DFT results

MgAlB6 (space group #64) by r²SCAN => net moment 0.00 μB per atom
CsRbZnSiTe4 (space group #15), spin polarisation off by HSE => theoretical least direct gap 2.13 eV, density 4.08 g/cm³
Cs2MnO2 (space group Ibam) by r2SCAN+U => volume 23.4 Å³ per atom
C15b MgCu4Sn by r²SCAN => bulk modulus 116 GPa
Ba4Mn3O10 (space group #64) by r2SCAN+U => shear modulus 57 GPa, Young's modulus 145 GPa
BeGeS2Cl2 (space group #122) by r²SCAN => net moment 0.00 μB per atom
Ti2MoSi (space group #40), (120)-oriented surface by r²SCAN => surface energy 2.14 J/m²
RuRh3Al4 (space group #229), (310)-oriented surface by r²SCAN => surface energy 2.79 J/m²
Mn2PtO6 (space group #58) by r2SCAN+U => lead of parallel spins over the best other order -25 meV per magnetic atom
CaPb4Se5 (space group #87), temperature: 600, bands: hse06, carriers: holes, doping: 19 by AMSET without the carriers' screening of phonons (r2SCAN's bands fitted to HSE06's, with spin-orbit coupling) => mobility of holes at 600 K by AMSET 27 cm²/(V s), mobility of holes at 600 K by AMSET along the second-best axis 23 cm²/(V s), share of polar phonons in the pure crystal's scattering of holes at 600 K 97 %, rate at which polar phonons scatter holes in the pure crystal at 600 K 191.9 per ps, mobility with 10¹⁹ holes per cm³ at 600 K by AMSET 27 cm²/(V s), conductivity with 10¹⁹ holes per cm³ at 600 K by AMSET 43 S/cm
Bi2TiO5 (space group Pnma), carriers: electrons by HSE => electron mass in HSE06, in the lightest direction 0.55 mₑ, electron mass in HSE06, in the heaviest direction 1.76 mₑ, assured density-of-states mass of the electrons in HSE06 0.79 mₑ, complexity factor of the electrons in HSE06 1.1, assured complexity factor of the electrons in HSE06 1.1, least vertical distance from the electrons' band to the next, near its edge, in HSE06 0.00 eV
Cd2TeSe (space group #115) by r2SCAN+rVV10 => bulk modulus 48 GPa
Ta4C3S2 (space group #160) by r²SCAN => energy of formation -0.88 eV per atom
Y2MgHf6O16 (space group #148) by r²SCAN => density 8.47 g/cm³, energy above competing phases 47 meV/atom, cohesive energy 7.47 eV/atom
KGa3Al2SnP6 (space group #156) by HSE => theoretical band gap 0.88 eV
HfSn6S8 (space group #225) by an independent-particle absorption spectrum (r2SCAN, shifted to HSE06's gap) => theoretical height of the onset of absorption above the band gap 0.14 eV
(NO)(PF6) (space group #1) by HSE => theoretical least direct gap 4.95 eV
CsNaSn2Sb2 (space group #156), temperature: 600, bands: hse06, carriers: electrons, doping: 19 by AMSET without the carriers' screening of phonons (r2SCAN's bands fitted to HSE06's, with spin-orbit coupling) => mobility of electrons at 600 K by AMSET 91 cm²/(V s), mobility of electrons at 600 K by AMSET along the second-best axis 111 cm²/(V s), share of polar phonons in the pure crystal's scattering of electrons at 600 K 86 %, rate at which polar phonons scatter electrons in the pure crystal at 600 K 58.8 per ps, mobility with 10¹⁹ electrons per cm³ at 600 K by AMSET 77 cm²/(V s), conductivity with 10¹⁹ electrons per cm³ at 600 K by AMSET 126 S/cm
ScZrN2 (space group #166) by r²SCAN => volume 11.7 Å³ per atom
Tl2Nb2O7 (space group #46) by r²SCAN => volume 13.9 Å³ per atom
Sc2GaAl (space group #225), (100)-oriented surface by r2SCAN+rVV10 => surface energy 1.73 J/m²
Sr2LaY2Se4I2 (space group #166) by r2SCAN+rVV10 => bulk modulus 36 GPa
MgZnSc6Ti8N16 (space group #16) by r²SCAN => energy of formation -1.84 eV per atom
WOF4 (space group #79) by r²SCAN => bulk modulus 15 GPa
Be7SiN6 (space group P-3m1), temperature: 300 by Boltzmann equation in PET-MAD, on a structure that the potential relaxed and DFT didn't => mean lattice thermal conductivity at 300 K by the Boltzmann equation in a learned potential 20.46 W/(m K), lattice thermal conductivity in its best direction at 300 K by the Boltzmann equation in a learned potential 22.54 W/(m K), lattice thermal conductivity in its worst direction at 300 K by the Boltzmann equation in a learned potential 16.30 W/(m K), ratio of the best direction's lattice thermal conductivity to the worst's at 300 K by the Boltzmann equation in a learned potential 1.38, mean lattice thermal conductivity with one isotope of each element at 300 K by the Boltzmann equation in a learned potential 20.92 W/(m K), mean width of the phonons, as a share of their frequency, at 300 K by the Boltzmann equation in a learned potential 1.41 %
zinc-blende BP (space group F-43m) by evGW0 from r2SCAN => least direct gap by evGW0 4.61 eV [measured: BP (F-43m): smallest direct gap = 4.25 eV (film, photo- and electroreflectance)]
ZnTc2O8 (space group P-3) by vdW-DF3-opt2 => volume 15.7 Å³ per atom
NaBiSe2 (space group R-3m), (10-14) surface by r²SCAN => surface energy 0.27 J/m²
Cu7Ni2Te12 (space group #162) by r2SCAN, intrinsic part, bands filled at 300 K => spin Hall conductivity in r2SCAN 198 ħ/e S/cm
Zn4Te3Se (space group #215) by r²SCAN => electron-phonon coupling λ with 0.1 holes per atom in r2SCAN 0.28, logarithmic mean energy of the phonons that couple with 0.1 holes per atom in r2SCAN 9.6 meV, superconducting temperature by anisotropic theory with 0.1 holes per atom in r2SCAN 0.0 K, superconducting temperature with 0.1 holes per atom in r2SCAN 0.0 K
Ag3PSe4 (space group Pmn21) by HSE => net moment 0.00 μB per atom
FeCoBe8AlSi (space group R3m) by r2SCAN with the gap of HSE06, with independent particles => film's extinction coefficient k at 365 nm 2.53, film's refractive index n at 365 nm 4.28